DFT results

According to DFT-r2SCAN, La2CuZnAl6 (space group P4mm) has a volume of 20 Å^3/atom. At the DFT-r2SCAN level, Pd4Au4Sn (space group I4/mmm) shows a volume of 17 Å^3/atom. According to DFT-r2SCAN, Zn2(O2)(SeO4)2 (space group P2_1/c) has a volume of 15 Å^3/atom. At the DFT-r2SCAN level, Sc9HfAl2 (space group P4/mmm) shows a volume of 23 Å^3/atom. At the r2SCAN+U level, LiPuF6 (space group R-3) shows a volume of 14 Å^3/atom. At the DFT-r2SCAN level, LaAgAl6 (space group P4/mmm) shows a volume of 20 Å^3/atom. According to DFT-r2SCAN, Ti4Ta4Nb3 (space group C2/m) has a volume of 18 Å^3/atom. According to DFT-r2SCAN, SrIr6SiAs3 (space group P-6m2) has a volume of 16 Å^3/atom. At the DFT-r2SCAN level, ZrGa3Al2 (space group Cmmm) shows a volume of 17 Å^3/atom. According to r2SCAN+U, In3UBr6 (space group P2_1/c) has a volume of 37 Å^3/atom. At the r2SCAN+rVV10 level, Na2PuTe3 (space group C2/m) shows a volume of 32 Å^3/atom. According to DFT-r2SCAN, Li2HgZrF8 (space group I-4) has a volume of 12 Å^3/atom. At the DFT-r2SCAN level, MgCdS2 (space group P4/mmm) shows a volume of 19 Å^3/atom. At the r2SCAN+rVV10 level, K3LiCe2S6 (space group C2/m) shows a volume of 26 Å^3/atom. At the DFT-r2SCAN level, TaVCoPt (space group Pmmm) shows a volume of 14 Å^3/atom. According to r2SCAN+rVV10, Cs3CeNp3S8 (space group R-3m) has a volume of 32 Å^3/atom. At the DFT-r2SCAN level, Mn2Pd9Sb (space group P4/mmm) shows a volume of 15 Å^3/atom. According to DFT-r2SCAN, Ti4Zn2In5 (space group P2/m) has a volume of 19 Å^3/atom. At the r2SCAN+rVV10 level, cubic Na3Sb shows a volume of 26 Å^3/atom. Experiment gives Na3Sb (P63/mmc) a volume of 29.48 Å³/atom (diffraction). At the DFT-r2SCAN level, RbLiNbF6 (space group P-31c) shows a volume of 17 Å^3/atom. At the r2SCAN+rVV10 level, Rb4RhGeCl12 (space group P4/mmm) shows a volume of 26 Å^3/atom. According to DFT-r2SCAN, Rh2PtGe4 (space group C2/m) has a volume of 16 Å^3/atom. According to DFT-r2SCAN, Sr5Cu2Ga (space group I4/mcm) has a volume of 33 Å^3/atom. According to r2SCAN+rVV10, TlS2Cl4 (space group P1) has a volume of 29 Å^3/atom. At the DFT-r2SCAN level, Cu5Zn7Ga (space group Imm2) shows a volume of 14 Å^3/atom. At the r2SCAN+U level, Na4CuO3 (space group Cc) shows a volume of 14 Å^3/atom. At the DFT-r2SCAN level, Zr4N3 (space group C2/m) shows a volume of 14 Å^3/atom. According to r2SCAN+rVV10, CsNbBr6 (space group C2/c) has a volume of 32 Å^3/atom. At the r2SCAN+U level, K2MnCl2F4 (space group I4/mmm) shows a volume of 21 Å^3/atom. According to DFT-r2SCAN, Heusler LuCu2In (space group Fm-3m) has a volume of 17 Å^3/atom. When it is measured, the volume is 17.24 Å³/atom (diffraction). At the DFT-r2SCAN level, Sc2RhSi3 (space group Cm) shows a volume of 16 Å^3/atom. At the DFT-r2SCAN level, BaPd2Ag (space group R-3m) shows a volume of 25 Å^3/atom.